Calculated properties

| formula | space group | system | theory | result | expt. |
|---|---|---|---|---|---|
| Cu₃In(021) | No. 59 | - | r2SCAN meta-GGA | electron work function 4.55 eV | - |
| ScIn₃S₆ | No. 146 | - | r2SCAN+rVV10 | r2SCAN-BTE κ_l ∥ a at 300 K 2.83 W m-1 K-1; lattice contribution to the thermal conductivity along b at 300 K (Boltzmann transport, r2SCAN meta-GGA) 2.83 W m-1 K-1; r2SCAN BTE lattice thermal conductivity along c at 300 K 3.36 W m-1 K-1; phonon MFP at 50% of cumulative κ_L at 300 K from the Boltzmann transport equation with r2SCAN 62.2 nm; directionally averaged lattice thermal conductivity κ_l at 300 K for a monoisotopic composition (Peierls–Boltzmann equation, r2SCAN) 3.01 W m-1 K-1; Γ_4ph/Γ_total of heat-carrying phonons at 300 K (r2SCAN, BTE) 7.0 % | - |
| Pd2AsTe | P-6m2 | - | r2SCAN meta-GGA | shear elastic modulus 20 GPa; modulus of elasticity 57 GPa | - |
| HfV₂O₆ | No. 60 | temperature: 300 | Boltzmann equation in the hybrid HSE06 | mean relative phonon linewidth at 300 K (HSE06) 2.2 %; relative coherence contribution to the lattice thermal conductivity at 300 K (BTE, HSE06) 20.30 % | - |
| γ-Ca₂SiO₄ | - | - | HSE06 hybrid DFT | formation energy from the elements -3.17 eV atom⁻¹ | formation enthalpy -554 kcal/mol (γ, 298 K) |
| half-Heusler YNiSb | - | - | r2SCAN+rVV10 | formation energy from the elements -1.00 eV atom⁻¹ | - |
| Li₂HgSnTe₄ | No. 121 | - | r2SCAN meta-GGA | B_0 27 GPa | - |
| Tl₂SnTeSe₄(110) | No. 140 | - | r2SCAN+rVV10 | specific surface energy 0.31 J/m² | - |
| HfZr₂(101̄2) | No. 191 | - | r2SCAN meta-GGA | electron work function 3.59 eV | - |
| CaFe2O4-type BaLa₂O₄ | - | - | Boltzmann equation in r2SCAN | wave-like tunneling fraction of the lattice thermal conductivity at 300 K from the Boltzmann transport equation with r2SCAN 24.39 %; lattice thermal conductivity anisotropy ratio κ_max/κ_min at 300 K (BTE, r2SCAN) 2.03; lowest principal lattice thermal conductivity at 300 K from the phonon Boltzmann equation with r2SCAN force constants 1.34 W m-1 K-1; mean fractional phonon linewidth at T = 300 K from r²SCAN Boltzmann transport calculations 5.25 %; r2SCAN direction-averaged lattice thermal conductivity κ_L at 300 K 1.86 W m-1 K-1 | - |
| perovskite HoVO₃ | - | - | Boltzmann equation in r2SCAN+U | κ_C/(κ_P + κ_C) at T = 300 K (r2SCAN+U phonon BTE) 6.61 %; mode-averaged phonon linewidth normalized by frequency at 300 K in r2SCAN with a Hubbard U correction 1.9 % | - |
| Ba₃Dy₄O₉ | No. 155 | - | r2SCAN0 | D_calc 7.44 g/cm3; energy above the convex hull of competing phases 24 meV atom⁻¹ | - |
| Co2AlSi | Fm-3m | - | Meep, on r2SCAN | ER of the wire-grid polarizer (WGP) at 365 nm 26.4 dB; WGP transmittance at 365 nm 65 % | - |
| ZnBeTe₂ | No. 122 | - | r2SCAN meta-GGA | formation energy from the elements -0.51 eV atom⁻¹ | - |
| Tb₂RhAl₃ | No. 166 | - | r2SCAN meta-GGA | V/N 19.1 Å^3/atom | - |
| Ag2HgSiTe4 | I-42m | - | HSE06 hybrid DFT | computed lowest direct bandgap 0.68 eV | - |
| α-Ga₄GeO₈ | No. 12 | - | HSE06 hybrid DFT | lattice thermal conductivity along the most conductive direction at 300 K from the Boltzmann transport equation with HSE06 22.15 W m-1 K-1 | - |
| ZnMnTe₂ | No. 115 | - | HSE06 hybrid DFT | computed VBM–CBM gap 2.60 eV | ZnMnTe2 (alloy, F-43m): optical gap 2.0 eV (UV-vis-NIR absorption edge) |
| Sc₄Ga₃Sn | No. 44 | - | r2SCAN meta-GGA | net magnetic moment μ 0.00 μB per atom | - |
| In₂S | No. 164 | - | r2SCAN meta-GGA | r2SCAN Fermi-surface spread of the superconducting gap Δ_k, including any spin-orbit correction 32 %; r2SCAN London penetration depth λ_L in the clean limit, including any SOC correction 58 nm; clean-limit coherence length (r2SCAN, with any SOC correction) 81 nm; λ × mean-squared phonon energy from r2SCAN (SOC correction included, if any) 154 meV²; r2SCAN logarithmically averaged phonon energy ħω_log, with the spin-orbit coupling correction if any 9.5 meV; defect-free depairing current density j_dp 37 MA/cm² | - |
| ErNbN₂ | No. 194 | - | r2SCAN+rVV10 | formation energy from the elements -1.84 eV atom⁻¹ | - |
| Dy₂Ni₃Ga₅(001) | No. 72 | - | r2SCAN meta-GGA | electron work function 4.15 eV | - |
| Sc₂C(011̄3) | No. 164 | - | r2SCAN meta-GGA | electron work function 3.13 eV | - |
| AuBi₃ | No. 166 | - | r2SCAN+rVV10 | D_calc 11.80 g/cm3; energy above the convex hull of competing phases 41 meV atom⁻¹; cohesive energy E_c 2.82 eV atom⁻¹; density of states at the Fermi level 0.47 per eV per atom | - |